Crystal  Space group  Case  experiment  Functional  Remark  Mean atomic volume [Å³ per atom]
Sc2HfN3  I4/mmm  -  -  SevenNet-l3i5 (machine-learned potential)  -  11.5
Cd5ZnSSe5  R3  biaxially strained by -0.5% in the (0001) plane  -  DFT (PBEsol)  -  26.3
LaAu5F8  I-4m2  -  -  HSE06 hybrid DFT  -  20.1
Mg2SnTe3  P-3m1  -  -  PET-OMat-S (machine-learned potential)  -  28.8
ordered MgSe0.5Te0.5  P3m1  -  -  r2SCAN meta-GGA  -  29.8
Y4AsTe3  Cmmm  -  -  BEEF-vdW  -  28.6
Al2B  P6_3/mmc  -  -  r2SCAN+D3(BJ)  -  15.3
Ti2RhAl3  P3m1  -  -  AM05  -  15.6
MoIr3  P63/mmc  +2.4% biaxial strain in the (11-20) plane  unstrained MoIr3 (P63/mmc): volume 14.29 Å³/atom (diffraction)  r2SCAN meta-GGA  -  14.9
Hf2NbC3  P-3m1  -  -  r2SCAN+SOC  -  12.0
ordered InTe0.5S0.5  Pmn2_1  uniaxially strained by +1% along [001]  -  DFT (PBEsol)  doubtful: it relaxed to a cell whose proportions differ from the given one's by over 8%  27.4
Cu3AlS4  I-42m  -  -  r2SCAN meta-GGA  -  17.9
RuRh3Pt4  P4/mmm  -  -  HSE12  -  14.4
Sb2Te2Se  Immm  -  Sb2Te2Se (R-3m): volume 30.32 Å³/atom (302 K, diffraction)  DFT (PBEsol)  -  30.4
AlRhF6  R-3  uniaxially strained by +3% along [1-100]  -  r2SCAN meta-GGA  -  11.3
NaBC  P6_3/mmc  biaxially strained by +3% in the (0001) plane  -  DFT (PBEsol)  -  10.0